{"compound": "CsCl-type VMn", "system": "(110) surface plane, t_film = 9.9 Å", "method": "PET-OMAD-S (machine-learned potential)", "surface energy per unit area [J/m2]": 3.13}
{"compound": "ordered SnS0.25Se1.75", "space_group": "C2", "method": "r2SCAN", "E_form [eV per atom]": -0.39}
{"compound": "Ga2 N1 P1", "space_group": "P3m1", "system": "Si atom occupying a Ga lattice site (Si_{Ga}) (next to 1 N), 25% Si doping", "method": "PBEsol", "remark": "doubtful", "electronic density of states near the Fermi level (within about 0.4 eV) [states/eV per atom]": 0.191}
{"compound": "wurtzite SiC", "system": "(11-20) surface plane, slab thickness 4.6 Å, H-passivated", "method": "PBEsol", "ionization potential (IP) [eV]": 5.48}
{"compound": "La8 Pb5 Sn1", "space_group": "I-4", "method": "MACE-MPA-0 (machine-learned potential)", "E_form [eV per atom]": -0.66}
{"compound": "Cd1 Cl2", "space_group": "R-3m", "system": "ultrathin sheet, 2-layer", "method": "PBE+D3(BJ)", "ionization potential (IP) [eV]": 7.98}
{"compound": "Ga1 In1 O4 Zn1", "space_group": "R3m", "system": "Hg atom occupying a Ga lattice site (Hg_{Ga}), 1 out of 4", "method": "MACE-MPA-0 (machine-learned potential)", "ΔE_sub [eV]": 5.07}
{"compound": "ordered Mg0.25Cd0.75Se0.5Te0.5", "space_group": "Pm", "system": "neutral vacant Mg site (Va_{Mg}), supercell size: 32 atoms", "method": "PBEsol", "mean outward displacement of first-shell atoms from the defect site [angstrom]": -0.343, "largest displacement of a host atom [angstrom]": 0.489}
{"compound": "ordered Hf0.5Zr0.5S2", "space_group": "C2/m", "method": "PBE+D3(BJ)", "volume [Å³ per atom]": 21.7}
{"compound": "wurtzite HgS", "space_group": "P6_3mc", "system": "neutral antisite Hg on the S sublattice (Hg_{S}), in the sulfur-rich limit, using a cell of 36 atoms", "method": "LDA", "formation energy E_f [eV]": 3.60}
{"compound": "6H-ZnS", "space_group": "P6_3mc", "system": "neutral vacant S site (Va_{S}) (site 2 of 3), supercell size: 36 atoms", "experimental value": "undoped ZnS (6H, P63mc): band gap 3.84 eV", "method": "PBEsol", "computed largest spacing between adjacent energy levels near the Fermi level [eV]": 2.009, "computed highest occupied to lowest unoccupied eigenvalue gap [eV]": 2.009}
{"compound": "ordered Sb2Se1.5Te1.5", "space_group": "Pm", "system": "ultrathin sheet, 1L", "method": "PBE+D3(BJ)", "cleavage energy [J/m2]": 0.55}
{"compound": "rhombohedral SbI3", "space_group": "R-3", "system": "-0.5% biaxial strain in the (0001) plane", "experimental value": "unstrained SbI3 (R-3): band gap 2.3 eV", "method": "r2SCAN+rVV10", "computed largest spacing between adjacent energy levels near the Fermi level [eV]": 2.279, "computed highest occupied to lowest unoccupied eigenvalue gap [eV]": 2.279}
{"compound": "Si8Ge7C", "space_group": "F-43m", "method": "GFN1-xTB (tight binding)", "electronic density of states near the Fermi level (within about 0.4 eV) [states/eV per atom]": 0.178, "ΔH_mix relative to SiC (F-43m) and SiGe (F-43m) [meV/atom]": 90.61}
{"compound": "α-PbO2", "space_group": "Pbcn", "experimental value": "volume 13.49 Å³/atom (diffraction)", "method": "PBEsol", "volume [Å³ per atom]": 13.7}
{"compound": "HfZr3O8", "space_group": "Pmm2", "system": "neutral O vacancy (site 2 of 6), 24-atom cell, from the pure elements", "method": "SevenNet-0 (machine-learned potential)", "formation energy E_f [eV]": 6.09}